Calculations on hexagonal Pb₂RbPBr₂ (No. 187) (biaxially strained by +1% in the (0001) plane) with RPBE yield a volume of 36.1 Å³/atom. With WC, we obtain for tetragonal Ti-W-Ru compound TiWRu₂ (No. 123) a volume of 14.4 Å³/atom. Calculations on cubic Mo-Co compound Mo₂Co (No. 225) (under an applied pressure of 3 GPa) with SevenNet-0 (machine-learned potential) yield a volume of 15.4 Å³/atom. Calculations on orthorhombic ruthenium cobalt palladium silicide RuCoPdSi₆ (No. 44) with r2SCAN yield a volume of 14.1 Å³/atom. Experimentally, TiBaO3 (R3m) has a volume of 12.84 Å³/atom (diffraction). Calculations on rhombohedral TiBaO₃ (No. 160) with PBEsol+U (remark: doubtful) yield a volume of 13.0 Å³/atom. With PBE, we obtain for tetragonal Mo-Al compound MoAl₂ (No. 141) (biaxially strained by +2% in the (001) plane) a volume of 15.5 Å³/atom. With PBEsol, we obtain for monoclinic indium gallium aluminum nitride InGa₂Al₃N₆ (No. 8) (uniaxial strain ∥ [100]: -1.5%) a volume of 11.4 Å³/atom. Calculations on tetragonal titanium hydride Ti₄H₅ (No. 111) (biaxially strained by +3% in the (001) plane) with PBEsol yield a volume of 9.0 Å³/atom. Calculations on cubic lithium vanadium sulfide Li₃VS₄ (No. 215) with BLYP yield a volume of 28.7 Å³/atom. Calculations on InGa2P3 (P3m1) (at 1.5 GPa) with PBE yield a volume of 22.6 Å³/atom. In experiments on NiF2 (P42/mnm), the volume is 11.11 Å³/atom (diffraction). Calculations on rutile NiF2 (P42/mnm) with PBEsol yield a volume of 10.9 Å³/atom. Calculations on tetragonal ordered Ge₀.₁Si₀.₉ (No. 82) (biaxially strained by -2.4% in the (001) plane) with PBEsol yield a volume of 19.7 Å³/atom. With MACE-MPA-0 (machine-learned potential), we obtain for cubic inverse perovskite Ba₃NSb a volume of 33.9 Å³/atom. As measured, Gd2O3 (Ia-3) has a volume of 15.70 Å³/atom (diffraction). With rigid-ion Morse (force field), we obtain for tetragonal gadolinium oxide Gd₂O₃ (No. 115) a volume of 17.7 Å³/atom. Calculations on triclinic Co-Cu-Pt-Al compound Co₂CuPtAl₄ (No. 1) (uniaxial strain ∥ [001]: +0.8%) with PBEsol yield a volume of 12.8 Å³/atom. In the lab, ScN (Fm-3m) shows a volume of 11.39 Å³/atom (diffraction). With PBE, we obtain for cubic ScN a volume of 11.5 Å³/atom.